Simulation summary

Within PBE0, InAlPAs (Pmm2) is found to have a theoretical E_g of 2.29 eV.
Within GW (G0W0@PBE), hexagonal tungsten trioxide (P6/mmm) is found to have a theoretical E_g of 1.11 eV. Experimentally, WO3 (hexagonal, P6/mmm) has an optical gap of 3.17 eV (nanostructure, hydrothermal nanosheet film grown with 20% ethanol, UV-Vis Tauc plot).
GaAuSe2 (P3m1) was studied in DFT-HSE06, where its theoretical E_g equals 0.00 eV.
Within revPBE, Ni2SnBi (P-6m2) (on the lattice of Cu2SnBi) is found to have a theoretical E_g of 0.00 eV.
Within vdW-DF-cx, ordered Mg0.5Cd0.5Te (R3m) is found to have a theoretical E_g of 1.32 eV.
Y3Si6N11 (P4bm) (9 GPa) was studied in HSE06@PBE, where its theoretical E_g equals 4.42 eV.
MoWSe2Te2 (P-6m2) (+1.5% (0001) biaxial strain) was studied in B3PW91 (remark: doubtful: the step to a band edge, which was taken from another method's bands, may not hold here), where its theoretical E_g equals 0.98 eV.
Within HSE06@PBE, PbBaO2 (P4/mmm) is found to have a theoretical E_g of 1.41 eV.
ruthenium ditelluride (RuTe2) (Pa-3) was studied in B3LYP (remark: doubtful: the step to a band edge, which was taken from another method's bands, may not hold here), where its theoretical E_g equals 1.26 eV. In experiments on RuTe2 (Pa-3), the band gap is 0.39 eV (single crystal, optical absorption).
Within DFT-r2SCAN, GeZnO2 (R-3m) is found to have a theoretical E_g of 0.67 eV.
Within revPBE, lanthanum yttrium oxide (LaYO3) (P3m1) is found to have a theoretical E_g of 4.08 eV.
Within LAK, BaMgSe2 (R-3m) (at 6 GPa) is found to have a theoretical E_g of 2.06 eV.
Within DFT-PBE, CsCl-type MnV ([001]–[110] shear strain: +3.6%) is found to have a theoretical E_g of 0.00 eV.
Within DFT-HSE06, Ni3Pd3Rb4S8 (C2) (+1% (001) biaxial strain) is found to have a theoretical E_g of 2.30 eV.
Pb2Rh (I4/mcm) was studied in DFT-r2SCAN, where its theoretical E_g equals 0.00 eV. Experiment gives Pb2Rh (I4/mcm) a band gap of 0 eV (C16, a metal, no gap).
TaVO5 (Cmcm) (at 2 GPa) was studied in PBE0, where its theoretical E_g equals 3.24 eV.
Hg4PbS5 (Imm2) was studied in HSE06@PBE, where its theoretical E_g equals 1.25 eV.
Within GW (G0W0@PBE), ordered WS1.25Se0.75 (Cm) (ordered, space group Cm, 45% unlike pairs) is found to have a theoretical E_g of 1.22 eV.
An atomically thin sheet of Sb2STe2 was studied in DFT-r2SCAN, where its theoretical E_g equals 1.14 eV.
Within HSE06@PBE, Ga4MgCdO8 (F-43m) (-1% (001) biaxial strain) is found to have a theoretical E_g of 3.90 eV.
Ru2PdSi3 (P4mm) was studied in DFT-PBEsol, where its theoretical E_g equals 0.00 eV.
Within DFT-HSE06, FeTeSe (Pmn21) is found to have a theoretical E_g of 1.38 eV.
Within DFT (LDA), CdSnSe2 (R3m) (using the PbCdSe2 cell parameters) is found to have a theoretical E_g of 0.69 eV.
Sn2PbBaO6 (Pmm2) was studied in HSE06@PBE, where its theoretical E_g equals 2.73 eV.